{"formula": "Na4MnN2S", "sg": "P4/mmm", "xc": "MACE-MPA-0 (machine-learned potential)", "mean atomic volume [Å3/atom]": 16.9}
{"formula": "AgInAu₂Sn", "sg": "P3m1, #156", "case": "+1.2% biaxial strain in the (10-10) plane", "xc": "PET-OMat-S (machine-learned potential)", "E_strained − E_unstrained [meV/atom]": 0.080, "average in-plane stress (tensile positive) [GPa]": 0.042}
{"formula": "Ni₂Cu₃", "sg": "C2/m, #12", "case": "-2.4% biaxial strain in the (001) plane", "xc": "DFT-LDA", "remark": "doubtful", "near-Fermi-level density of states (DOS, window half-width ≈ 0.2 eV) [states/eV per atom]": 0.754}
{"formula": "cubic NaMgF₃", "xc": "DFT (PBE)", "calculated band gap [eV]": 6.12}
{"formula": "Sc₂Ge₃S₆", "sg": "R3m, #160", "xc": "DFT-LDA", "enthalpy of formation [eV per atom]": -1.13}
{"formula": "KNaPdH4", "sg": "I-4m2", "xc": "PET-OMAD-S (machine-learned potential)", "Voigt–Reuss–Hill shear modulus [GPa]": 8.62, "E_VRH [GPa]": 22.37, "elastic constant C11 [GPa]": 29.98, "elastic constant C12 [GPa]": 15.25, "elastic constant C13 [GPa]": 8.44, "elastic constant C33 [GPa]": 41.68}
{"formula": "Zn3GeO4", "sg": "R3m", "case": "+0.5% biaxial strain in the (0001) plane", "xc": "rev-vdW-DF2", "E_strained − E_unstrained [meV/atom]": 0.316, "average in-plane stress (tensile positive) [GPa]": 0.990}
{"formula": "CdZn3S2Se2", "sg": "R3m", "case": "+1.2% biaxial strain in the (11-20) plane", "xc": "r2SCAN+D3(BJ)", "calculated band gap [eV]": 1.70}
{"formula": "Mg₅ZnO₆", "sg": "C2/m, #12", "case": "+1% biaxial strain in the (001) plane", "xc": "DFT (PBE)", "electron band mass [m_0]": 0.32}
{"formula": "MoWO₆", "sg": "P4mm, #99", "xc": "DFT (r2SCAN)", "remark": "doubtful", "electron band mass [m_0]": 0.26}
{"formula": "InGaPSb", "sg": "R3m, #160", "case": "on the lattice of InGaAsSb", "xc": "hybrid DFT (HSE06)", "calculated lowest direct band-gap energy E_dir [eV]": 0.433}
{"formula": "PbSiCSn", "sg": "Pmm2, #25", "case": "-1% uniaxial strain along [010]", "xc": "rev-vdW-DF2", "longest Si–neighbour distance in the first coordination sphere [Å]": 1.834, "average transverse strain [%]": 0.144}
{"formula": "Nb₈As₃P₅", "sg": "Cm, #8", "case": "+1% biaxial strain in the (001) plane", "xc": "DFT (r2SCAN)", "lattice parameter along the a axis [Å]": 12.18, "lattice parameter b [Å]": 3.410, "unit-cell edge length c [Å]": 13.47, "theoretical density [g/cm3]": 6.953, "average distance from each atom to its closest neighbor [Å]": 2.564, "shortest Nb–neighbor distance in the first coordination shell [Å]": 2.540}
{"formula": "PbSnO2S", "sg": "P4/mmm", "xc": "SevenNet-0 (machine-learned potential)", "Voigt–Reuss–Hill shear modulus [GPa]": 50.87, "E_VRH [GPa]": 129.2, "elastic constant C11 [GPa]": 202.8, "elastic constant C12 [GPa]": 84.86, "elastic constant C13 [GPa]": 33.37, "elastic constant C33 [GPa]": 155.2}
{"formula": "GeSiN₂O", "sg": "P2₁, #4", "case": "-2.4% biaxial strain in the (001) plane", "xc": "DFT (PBE)", "mean atomic volume [Å3/atom]": 12.7}
{"formula": "LaPd₂As₂", "sg": "I4/mmm, #139", "case": "+1% biaxial strain in the (001) plane", "xc": "DFT-LDA", "(001) out-of-plane strain [%]": -1.202}
{"formula": "MoSeTe", "case": "two-dimensional (2D) nanosheet", "xc": "DFT (PBEsol)", "remark": "doubtful", "conduction band minimum below the vacuum level [eV]": 3.45}
{"formula": "CuAlS₂", "sg": "I-42d, #122", "case": "on the lattice of CuAlSe2", "xc": "DFT (PBE)", "calculated band gap [eV]": 0.83, "lab value": "unstrained CuAlS2 (chalcopyrite, I-42d): band gap 3.5 eV (direct)"}
{"formula": "NbSi₅C₃Ge₃", "sg": "P3m1, #156", "xc": "DFT (PBE)", "enthalpy of formation [eV per atom]": 0.34}
{"formula": "K₂CoO₂", "sg": "P2₁/c, #14", "xc": "PBE+U", "largest on-site spin moment [Bohr magnetons]": 2.500}
{"formula": "Mg2Zn3O5", "sg": "Imm2", "case": "+1% biaxial strain in the (001) plane, other dimensions held", "xc": "HSE06@PBE", "calculated lowest direct band-gap energy E_dir [eV]": 3.180, "lab value": "Zn0.6Mg0.4O (alloy, wurtzite, P63mc): optical gap 4.35 eV (film, 298 K, approximate, excitonic absorption edge, barrier layers, optical transmittance)"}
{"formula": "Sr₂HfNbO₆", "sg": "P4/mmm, #123", "xc": "MACE-MPA-0 (machine-learned potential)", "remark": "without LO-TO splitting", "highest optical phonon frequency at Γ [cm^-1]": 689}
{"formula": "VSnS₄", "case": "two-dimensional (2D) nanosheet, -0.75% biaxial strain in its plane", "xc": "DFT (PBE)", "work function [eV]": 6.03}
{"formula": "Ba₂ZrTiO₆", "sg": "P4/mmm, #123", "case": "-2% biaxial strain in the (001) plane", "xc": "DFT (PBEsol)", "calculated lowest direct band-gap energy E_dir [eV]": 2.251}
{"formula": "Zn₂LaTaN₄", "sg": "I-4m2, #119", "xc": "MACE-MPA-0 (machine-learned potential)", "mean atomic volume [Å3/atom]": 13.3}
{"formula": "3C-SiC", "xc": "Tersoff (force field)", "remark": "without LO-TO splitting", "highest optical phonon frequency at Γ [cm^-1]": 990, "lab value": "highest zone-centre phonon 797.5 cm⁻¹ (3C (zinc blende), 292 K, FTIR reflectance)"}
{"formula": "Nb₂SSe₂Te", "sg": "P3m1, #156", "case": "P3m1 order with 31% unlike pairs", "xc": "SCAN", "near-Fermi-level density of states (DOS, window half-width ≈ 0.4 eV) [states/eV per atom]": 0.723}
{"formula": "SnSi₄C₅", "sg": "P3m1, #156", "case": "+1% uniaxial strain along [0001]", "xc": "GFN1-xTB (tight binding)", "calculated lowest direct band-gap energy E_dir [eV]": 2.454}
{"formula": "Li₂AgF₃", "sg": "P6₃/mcm, #193", "xc": "WC", "mean atomic volume [Å3/atom]": 10.7}
{"formula": "Ga₅AlN₆", "sg": "Cm, #8", "case": "+4.5% biaxial strain in the (100) plane", "xc": "DFT (PBE)", "mean atomic volume [Å3/atom]": 12.3}
{"formula": "GaAl₄P₅", "sg": "R3m, #160", "case": "+3% biaxial strain in the (0001) plane", "xc": "PET-OMat-S (machine-learned potential)", "mean atomic volume [Å3/atom]": 21.8}
{"formula": "W₃ReS₂Se₆", "sg": "Pm, #6", "xc": "PBE+D3(BJ)", "lattice parameter along the a axis [Å]": 5.607, "lattice parameter b [Å]": 3.218, "unit-cell edge length c [Å]": 12.65, "theoretical density [g/cm3]": 9.283, "average distance from each atom to its closest neighbor [Å]": 2.483, "∠(a, c) of the conventional cell [deg]": 90.02}